Computed values

According to MACE-MPA-0 (machine-learned potential), Cd₃PbS₄ (space group Cm) (remark: without LO-TO splitting) has a highest optical phonon frequency at Γ of 281 cm^-1.
According to DFT-r2SCAN, AlCu₂Ta (space group P4/mmm) (remark: without LO-TO splitting) has a highest optical phonon frequency at Γ of 300 cm^-1.
At the optPBE-vdW level, GaCuPdIr (space group F4̄3m) (at 5 GPa) (remark: without LO-TO splitting) shows a highest optical phonon frequency at Γ of 211 cm^-1.
According to DFT-PBEsol, AgHTe (space group P21/m) (remark: without LO-TO splitting) has a highest optical phonon frequency at Γ of 1535 cm^-1.
At the DFT (LDA) level, Ir₅Sr (space group P6/mmm) (remark: without LO-TO splitting) shows a highest optical phonon frequency at Γ of 197 cm^-1.
According to DFT-r2SCAN, Cu₅Sr (space group F4̄3m) (on the lattice of SrAu5) (remark: without LO-TO splitting) has a highest optical phonon frequency at Γ of 114 cm^-1.
At the DFT-PBEsol level, AlAu₂Zn (space group P4/mmm) (remark: without LO-TO splitting) shows a highest optical phonon frequency at Γ of 220 cm^-1.
At the DFT-r2SCAN level, Bi₂O₂Se (space group I4/mmm) (+4.5% shear strain between [001] and [110]) (remark: without LO-TO splitting) shows a highest optical phonon frequency at Γ of 437 cm^-1.
According to PET-OMat-S (machine-learned potential), AuAgSrGe₂ (space group I4̄m2) (remark: without LO-TO splitting) has a highest optical phonon frequency at Γ of 211 cm^-1.
At the GFN1-xTB (tight binding) level, B₄NP₂As (space group R3m) (remark: without LO-TO splitting) shows a highest optical phonon frequency at Γ of 924 cm^-1.
According to PET-OMAD-S (machine-learned potential), Al₃Rh (space group Cmcm) (remark: without LO-TO splitting) has a highest optical phonon frequency at Γ of 386 cm^-1.
According to DFT (LDA), wurtzite ZnS (+4.5% shear strain between [1-100] and [0001]) (remark: without LO-TO splitting) has a highest optical phonon frequency at Γ of 350 cm^-1. Experiment gives unstrained ZnS (F-43m) a highest zone-centre phonon of 276.9 cm⁻¹ (inelastic neutron scattering at room temperature).
According to SevenNet-0 (machine-learned potential), SnInNiPd (space group F4̄3m) (remark: without LO-TO splitting) has a highest optical phonon frequency at Γ of 120 cm^-1.
According to DFT-r2SCAN, PdNiCa₂ (space group Fm3̄m) (on the lattice of Ca2PtPd) (remark: without LO-TO splitting) has a highest optical phonon frequency at Γ of 216 cm^-1.
At the PET-MAD-S 1.6+D3(BJ) (machine-learned potential) level, BiInCs₂I₆ (space group R3̄) (remark: without LO-TO splitting) shows a highest optical phonon frequency at Γ of 118 cm^-1.
According to PET-MAD-S 1.6 (machine-learned potential), RhCu2Al2 (space group P3m1) (remark: without LO-TO splitting) has a highest optical phonon frequency at Γ of 378 cm^-1.
At the DFT-PBEsol level, Zn₄YAg (space group P6/mmm) (remark: without LO-TO splitting) shows a highest optical phonon frequency at Γ of 204 cm^-1.
According to DFT-PBEsol, ZnCdMgO₃ (space group R3m) (remark: without LO-TO splitting) has a highest optical phonon frequency at Γ of 570 cm^-1.
According to DFT-PBEsol, Sn3SiO8 (space group R-3) (remark: without LO-TO splitting) has a highest optical phonon frequency at Γ of 707 cm^-1.
At the PET-OMAD-S (machine-learned potential) level, L12 Rh₃Ti (remark: without LO-TO splitting) shows a highest optical phonon frequency at Γ of 222 cm^-1.
At the DFT-PBEsol level, InSb-IV (space group Cmcm) (+2.4% uniaxial strain along [001]) (remark: without LO-TO splitting) shows a highest optical phonon frequency at Γ of 138 cm^-1. As measured, unstrained InSb (zincblende, F-43m) has a highest zone-centre phonon of 179.6 cm⁻¹ (300 K, polarized micro-Raman).
According to PET-OMAD-S (machine-learned potential), ZnAg₂SiSSe₃ (space group Cm) (-1.6% biaxial strain in the (100) plane) (remark: without LO-TO splitting) has a highest optical phonon frequency at Γ of 469 cm^-1.
At the SG4 level, Zn₂IrSr (space group R3m) (-1.5% biaxial strain in the (0001) plane) (remark: without LO-TO splitting) shows a highest optical phonon frequency at Γ of 253 cm^-1.
According to DFT-HSE06, ZnPt2Si2 (space group C2/m) (remark: without LO-TO splitting) has a highest optical phonon frequency at Γ of 451 cm^-1.
At the DFT (LDA) level, AlS (space group P63/mmc) (at 1.5 GPa) (remark: without LO-TO splitting) shows a highest optical phonon frequency at Γ of 516 cm^-1.
At the PET-OMAD-S (machine-learned potential) level, Al₃GaInN₅ (space group R3m) (remark: without LO-TO splitting) shows a highest optical phonon frequency at Γ of 824 cm^-1.
According to DFT (LDA), SnS₂ (space group Fd3̄m) (-2.4% uniaxial strain along [001]) (remark: without LO-TO splitting) has a highest optical phonon frequency at Γ of 323 cm^-1. Measurements on unstrained SnS2 (P-3m1) find a highest zone-centre phonon of 339 cm⁻¹ (single crystal, room-temperature far-infrared reflectivity).
At the DFT-PBEsol level, AlPtTi₆ (space group Pm3̄) (remark: without LO-TO splitting) shows a highest optical phonon frequency at Γ of 310 cm^-1.
At the vdW-DF2 level, CaTc2O8 (space group P-3m1) (remark: without LO-TO splitting) shows a highest optical phonon frequency at Γ of 894 cm^-1.
According to rVV10, GeZr₃C₃Sn (space group Pmm2) (remark: without LO-TO splitting) has a highest optical phonon frequency at Γ of 634 cm^-1.
At the DFT-r2SCAN level, Zn₄MgSSe₄ (space group R3m) (at 4.5 GPa) (remark: without LO-TO splitting) shows a highest optical phonon frequency at Γ of 368 cm^-1.
At the DFT-PBEsol level, TaIn₂AsO₈ (space group Cmmm) (on the lattice of Ga2TaAsO8) (remark: without LO-TO splitting) shows a highest optical phonon frequency at Γ of 970 cm^-1.